Calculated properties

Compound & Symmetry & System & lab value & Functional & Remark & Result \\
\hline
Li$_{4}$GeCO$_{6}$ & #5 & pressure: 8 GPa & - & GGA-PBEsol & - & conduction-band effective mass 1.42 m_0 \\
rock-salt titanium(III) nitride & - & ε_[001] = -1.5%, uniaxial & - & r²SCAN & - & electronic density of states near the Fermi level (within about 0.2 eV) 0.406 states/eV per atom; average Fermi velocity 7.312 10⁵ m/s; elastic strain energy 3.768 meV per atom; uniaxial stress (+ tensile, − compressive) -8.858 GPa \\
Ga$_{3}$Al$_{5}$As$_{8}$ & #156 & ε$_{biax}$ = -1.2% in the (11$\bar{2}$0) plane & - & DFT-LDA & - & conduction-band effective mass 0.13 m_0 \\
bismuth orthophosphate & #63 & - & - & r²SCAN & - & direction-averaged hole mass m$_{h}$ (harmonic mean) 0.715 m_0 \\
Sn$_{2}$SeS$_{3}$ & - & nanosheet & - & HSE06@PBE & - & electron affinity 5.08 eV \\
Li$_{5}$HfP$_{3}$ & #15 & ε$_{biax}$ = -0.8% in the (001) plane & - & GGA-PBE & - & calculated smallest direct gap 1.148 eV \\
VSnS$_{2}$Se$_{2}$ & #156 & ε$_{biax}$ = +2.25% in the (0001) plane & - & PBE+D3(BJ) & - & unit-cell parameter a 3.612 Å; lattice constant c 11.57 Å; theoretical density 4.977 g/cm3; average nearest-neighbor distance 2.553 Å; min. Sn–1NN distance 2.565 Å; longest Sn–X distance (X = first-shell neighbor) 2.568 Å \\
GaI$_{3}$O$_{9}$ & #173 & - & volume 14.56 Å³/atom (290 K, diffraction) & GGA-PBE & - & atomic volume 15.5 Å³ per atom \\
TaNbN$_{2}$ & #44 & - & - & SevenNet-l3i5+D3(BJ) (machine-learned potential) & - & incompressibility 293 GPa \\
δ-tungsten mononitride & #187 & ε$_{biax}$ = +3% in the (0001) plane, all other strains zero & - & CHGNet 0.3.0 (machine-learned potential) & - & elastic strain energy 40.79 meV per atom; mean biaxial stress (tension positive) 17.72 GPa \\
Ga3SbAs2 & I-4m2 & - & - & GGA-PBE & doubtful: the gap is so narrow that the bands may be crossed or inverted & calculated smallest direct gap 0.058 eV \\
CdZn4Se5 & R3m & - & - & GGA-PBEsol & - & atomic volume 23.5 Å³ per atom \\